Simulation summary

Formula; Symmetry; Case; Theory; Remark; Highest optical phonon frequency at Γ [cm⁻¹]; experiment
C2 Pb1 Si1; P3m1; (10-10) in-plane biaxial strain of -1.5%; DFT-LDA; without LO-TO splitting; 837; -
Hf3 N8 Si3; R3; lattice parameters set to Hf3Ge3N8 values; DFT (PBEsol); without LO-TO splitting; 832; -
CsCl-type LiHg; Pm-3m; uniaxial [110] strain of -0.75%; PET-OMat-S (machine-learned potential); without LO-TO splitting; 251; -
ordered In0.5Al0.5As0.5Sb0.5; R3m; uniaxial [0001] strain of -1%; DFT (PBE); without LO-TO splitting; 333; -
hexagonal diamond Si; -; uniaxial [1-100] strain of +1%; modified Tersoff (force field); without LO-TO splitting; 620; unstrained Si (4-layer polytype, P63/mmc): highest zone-centre phonon 516 cm⁻¹ (powder, Raman at room temperature)
ordered AlP0.5As0.5; P-4m2; -; DFT-LDA; without LO-TO splitting; 421; -
InGa6ScN8; P-42m; -; PET-MAD-S 1.6 (machine-learned potential); without LO-TO splitting; 704; -
α-PbO2-type SnO2; Pbcn; -; r²SCAN+D3(BJ); without LO-TO splitting; 752; SnO2 (rutile, P42/mnm): highest zone-centre phonon 779.2 cm⁻¹ (powder, Raman)
Rb2CaH4; I4/mmm; -1% biaxial strain in the (110) plane; DFT (PBEsol); without LO-TO splitting; 1189; -
O6 Te1 W1; Pmma; -; MACE-MPA-0 (machine-learned potential); without LO-TO splitting; 935; -
L12 PtNi3; -; -; DFT (PBE); without LO-TO splitting; 246; -
ordered Ga0.5Al0.5As0.5Sb0.5; R3m; -; DFT (PBE); without LO-TO splitting; 339; -
O4 Si1 Ti1; Cmmm; (001) in-plane biaxial strain of -2%; DFT (PBE); without LO-TO splitting; 866; -
Hf2 Nb1 O9 Sr3; P4/mmm; -; MACE-MPA-0 (machine-learned potential); without LO-TO splitting; 758; -
ScBN2; R3m; -; DFT (PBE); without LO-TO splitting; 987; -
In1 La1; Pm-3m; lattice parameters set to ThLa values; DFT (r2SCAN); without LO-TO splitting; 78; -
Ga1 Lu1 O3; R32; -; MACE-MPA-0+D3(BJ) (machine-learned potential); without LO-TO splitting; 627; -
ordered BaHg0.5Cd0.5O2; P4/mmm; -; PET-OMat-S (machine-learned potential); without LO-TO splitting; 584; -
Ge1 O4 Zr1; P21/c; -; rigid-ion Morse (force field); without LO-TO splitting; 961; Ge1 O4 Zr1 (I41/a): highest zone-centre phonon 802 cm⁻¹ (powder, Raman spectroscopy)
Cu1 S1 Se1 Tl1; Pmm2; -; PET-MAD-S 1.6 (machine-learned potential); without LO-TO splitting; 260; -
ordered ScIn0.5Al0.5O3; R3; -; DFT (PBEsol); without LO-TO splitting; 644; -
Al1 As2 Ga2 N1; P3m1; -; DFT (PBEsol); without LO-TO splitting; 551; -
rock-salt HfC; Fm-3m; -3% uniaxial strain along [001], other dimensions held; DFT (PBEsol); without LO-TO splitting; 547; -
As1 I2 Sr2 Tl1; P-6m2; (0001) in-plane biaxial strain of +2.25%; PET-MAD-S 1.6 (machine-learned potential); without LO-TO splitting; 163; -
Na2 Te3; Cmce; -; PBE+D3(BJ); without LO-TO splitting; 173; -
Ag1 In2 Sr1; P4/mmm; -; DFT (PBEsol); without LO-TO splitting; 136; -
Ga2 Li1; Fm-3m; -; DFT (PBE); without LO-TO splitting; 395; -
S2 Ti1; P63/mmc; uniaxial [0001] strain of -0.5%; GFN1-xTB (tight binding); "doubtful: it relaxed to a cell whose proportions differ from the given one's by over 8%; without LO-TO splitting"; 365; -
O2 Sn1 Zn1; P4mm; -; MACE-MPA-0+D3(BJ) (machine-learned potential); without LO-TO splitting; 532; -
Mo3 Nb1 Se8; Pmm2; -; GFN1-xTB (tight binding); without LO-TO splitting; 290; -
wurtzite GaN; P63mc; +2.4% biaxial strain in the (10-10) plane, other dimensions held; DFT (PBE); without LO-TO splitting; 610; unstrained GaN (P63mc): highest zone-centre phonon 692 cm⁻¹ (300 K, inelastic x-ray scattering)
ordered W0.5Mo0.5; Cmmm; (001) in-plane biaxial strain of -2.4%; MACE-MPA-0 (machine-learned potential); without LO-TO splitting; 243; -